With SevenNet-0 (machine-learned potential), we obtain for α-N₄Si₃ (ε_biax = -1.5% in the (0001) plane) an energy relative to the unstrained cell of 6.664 meV/atom and a mean in-plane stress, positive in tension of -6.848 GPa.
With PBE, we obtain for CoCuSi₂ [Pmn2₁] a volume of 12.6 Å³ per atom.
Calculations on GeO₄Zr [C2/m] (in the ZrTiO₄ lattice) with LDA yield a computed band gap of 2.58 eV.
Calculations on Au₂In₃Sn [R3m] (uniaxially strained by +1% along [11̄00]) with PBEsol yield a volume of 23.7 Å³ per atom.
With HSE06@PBE, we obtain for As₂BGa [P4̄m2] a computed band gap of 1.13 eV.
With LDA, we obtain for CdSeTe₄Zn₄ [R3̄m] (remark: doubtful) a density of states within about 0.2 eV of the Fermi level of 0.365 states/eV per atom.
Calculations on MgGeN2 [P3m1] with PBE+D3(BJ) (remark: doubtful: the gap is so narrow that the bands may be inverted) yield a hole mass (harmonic mean over directions) of 0.350 m_e.
With PBEsol, we obtain for GeO₈Si₃ [Pmmm] a volume of 8.3 Å³ per atom.
With PET-OMat-S (machine-learned potential), we obtain for GeO₄Sn [Cmmm] (+2.4% [010] uniaxial strain, lateral dimensions fixed) an energy relative to the unstrained cell of 7.161 meV/atom and a uniaxial stress, positive in tension of 8.150 GPa.
Experimentally, unstrained SnO2 (P42/mnm) has a volume of 11.91 Å³/atom (diffraction). With rigid-ion Morse (force field), we obtain for rutile SnO2 [P42/mnm] (+0.75% uniaxial strain along [001]) a volume of 12.0 Å³ per atom.
Calculations on a 2D form of BiClFe₂ with PBEsol (remark: doubtful) yield a density of states within about 0.2 eV of the Fermi level of 0.468 states/eV per atom and a spin polarisation near the Fermi level of 16.68 %.
Calculations on Hg₄InSr₂Tl [R3̄m] (uniaxially strained by -2.4% along [0001]) with PBE yield a computed band gap of 0.00 eV.